Calculated properties

half-Heusler MgAuSn | DFT-LDA | V/N 21.4 A^3/atom [experiment: volume 21.95 Å³/atom (diffraction)]
rutile lead dioxide, at 1.5 GPa | MACE-MPA-0 (machine-learned potential) | V/N 14.6 A^3/atom [experiment: PbO2 (P42/mnm) at ambient pressure: volume 13.88 Å³/atom (diffraction)]